Computed values

Experimentally, TiS (P63/mmc) has a volume of 15.18 Å³/atom (diffraction). With r²SCAN, we obtain for TiS in P63/mmc (no spin) a mean atomic volume of 14.8 A^3/atom.
Calculations on an interstitial magnesium atom in Al<sub>2</sub>Fe<sub>3</sub>Si<sub>3</sub> in P-1, triclinic with r²SCAN (remark: with one Al atom pushed out of its site, with the framework broken) yield a Mg binding energy (one added atom) of -3.33 eV.
With HSE, we obtain for (NH3OH)2C4O4N10·H2O in P-1 a computed band gap E<sub>g</sub> of 2.55 eV.
With r²SCAN, we obtain for a (111) slab of AuIn<sub>3</sub>Mg<sub>6</sub> in P4/mmm, tetragonal a specific surface energy of 0.71 J/m2.
Calculations on Os5Pt in Cmmm with r²SCAN with the RPA's correction yield a RPA-corrected average energy of a set of vacancies of 2.16 eV.
With r²SCAN+rVV10, we obtain for Hg2CdTe3 in Cc a computed E<sub>g</sub>^dir of 0.06 eV.
With HSE, we obtain for Cd<sub>3</sub>K<sub>2</sub>P<sub>4</sub>Sn in Cm, monoclinic a mean atomic volume of 26.2 A^3/atom.
Calculations on a (30-32) slab of B<sub>6</sub>TaZr<sub>2</sub> in P6/mmm, hexagonal with r²SCAN yield a work function of 4.02 eV.